Computed values

ordered Cd₀.₅Zn₀.₅Se [P3m1] was studied in r2SCAN+rVV10, where its highest mode slope equals 5.9 cm-1/GPa, its highest mode Gruneisen parameter equals 1.62, its least Gruneisen parameter of modes from 50 cm-1 equals 1.0 and its bulk modulus equals 58 GPa. Within r2SCAN, AlV₄S₈ [F-43m] is found to have a highest mode slope of 3.9 cm-1/GPa, a highest mode Gruneisen parameter of 0.70, a least Gruneisen parameter of modes from 50 cm-1 of 0.7 and a bulk modulus of 82 GPa. Within r2SCAN, Sr₂CaO₃ [P-3m1] is found to have a highest mode slope of 5.2 cm-1/GPa, a highest mode Gruneisen parameter of 1.10, a least Gruneisen parameter of modes from 50 cm-1 of 1.0 and a bulk modulus of 100 GPa. Within r2SCAN, Bi₂O₂Te [I4/mmm] is found to have a highest mode slope of 6.0 cm-1/GPa, a highest mode Gruneisen parameter of 1.19, a least Gruneisen parameter of modes from 50 cm-1 of 0.77 and a bulk modulus of 78 GPa. Within r2SCAN, NaZn13-type BaCu₁₃ is found to have a highest mode slope of 4.1 cm-1/GPa, a highest mode Gruneisen parameter of 1.79, a least Gruneisen parameter of modes from 50 cm-1 of 0.9 and a bulk modulus of 111 GPa. L12 NbRu3 [Pm-3m] was studied in r2SCAN, where its highest mode slope equals 2.2 cm-1/GPa, its highest mode Gruneisen parameter equals 3.23, its least Gruneisen parameter of modes from 50 cm-1 equals 2.7 and its bulk modulus equals 287 GPa. olivine FePO₄ was studied in r2SCAN+U, where its highest mode slope equals 4.7 cm-1/GPa, its highest mode Gruneisen parameter equals 0.23, its least Gruneisen parameter of modes from 50 cm-1 equals -0.26 and its bulk modulus equals 60 GPa. In the lab, FePO4 (P3121) shows a bulk modulus of 24.2 GPa (high-pressure neutron powder diffraction). Within r2SCAN+U, MnSe₂O₅ [C2/c] is found to have a highest mode slope of 0.6 cm-1/GPa, a highest mode Gruneisen parameter of 0.03, a least Gruneisen parameter of modes from 50 cm-1 of -0.05 and a bulk modulus of 38 GPa. Within r2SCAN, Ta₃B₂ [P4/mbm] is found to have a highest mode slope of 4.0 cm-1/GPa, a highest mode Gruneisen parameter of 1.77, a least Gruneisen parameter of modes from 50 cm-1 of 1.1 and a bulk modulus of 271 GPa. Within r2SCAN, Mn3Co8Si5 [Pm-3m] is found to have a highest mode slope of 2.8 cm-1/GPa, a highest mode Gruneisen parameter of 1.65, a least Gruneisen parameter of modes from 50 cm-1 of 1.09 and a bulk modulus of 237 GPa. Within r2SCAN, SrPdP [P6₃/mmc] is found to have a highest mode slope of 6.8 cm-1/GPa, a highest mode Gruneisen parameter of 1.75, a least Gruneisen parameter of modes from 50 cm-1 of 0.5 and a bulk modulus of 77 GPa. Within r2SCAN, BaCa₂MgSi₂O₈ [P-3] is found to have a highest mode slope of 5.8 cm-1/GPa, a highest mode Gruneisen parameter of 0.67, a least Gruneisen parameter of modes from 50 cm-1 of 0.39 and a bulk modulus of 115 GPa.